Calculated properties

## AlGaNAs (P3m1)
PBEsol results
density of states N(E) averaged over approximately E_F ± 0.4 eV: 0.149 states/eV per atom

## Zn4ThLa (Pmma), SL with (m, n) = (2, 2)
r2SCAN results
density of states N(E) averaged over approximately E_F ± 0.4 eV: 0.874 states/eV per atom

## Cu (Fm-3m)
r2SCAN results
density of states N(E) averaged over approximately E_F ± 0.4 eV: 0.283 states/eV per atom

## Sn8AuPd (C222)
PBE results
density of states N(E) averaged over approximately E_F ± 0.4 eV: 0.414 states/eV per atom

## Re4Nb2TiTa (P2/m), SL with (m, n) = (1, 1)
r2SCAN results
density of states N(E) averaged over approximately E_F ± 0.4 eV: 0.511 states/eV per atom

## 1T-titanium(IV) selenide (P-3m1)
PBE+D3(BJ) results
density of states N(E) averaged over approximately E_F ± 0.4 eV: 0.328 states/eV per atom

## TiTaRu2 (P4/mmm)
PBEsol results
remark: doubtful
density of states N(E) averaged over approximately E_F ± 0.4 eV: 0.728 states/eV per atom

## NbSSe (P-6m2)
LDA results
remark: doubtful
density of states N(E) averaged over approximately E_F ± 0.4 eV: 0.692 states/eV per atom

## ZnAgCo2 (C2/m)
WC results
density of states N(E) averaged over approximately E_F ± 0.4 eV: 1.008 states/eV per atom
near-E_F spin polarization: -59.66 %
maximum site-projected spin moment: 1.481 Bohr magnetons

## TiCrN2 (P4/mmm), 1 + 1 superlattice
PBEsol results
density of states N(E) averaged over approximately E_F ± 0.4 eV: 0.468 states/eV per atom
near-E_F spin polarization: 15.76 %
maximum site-projected spin moment: 1.997 Bohr magnetons

## fcc nickel
revPBE results
density of states N(E) averaged over approximately E_F ± 0.4 eV: 1.485 states/eV per atom
near-E_F spin polarization: -68.75 %
maximum site-projected spin moment: 0.630 Bohr magnetons
experiment: ordered moment = 0.62 μB (for Ni, neutron scattering)

## PtPdCoFeB4 (Pm), SL with (m, n) = (1, 1)
LDA results
density of states N(E) averaged over approximately E_F ± 0.4 eV: 0.313 states/eV per atom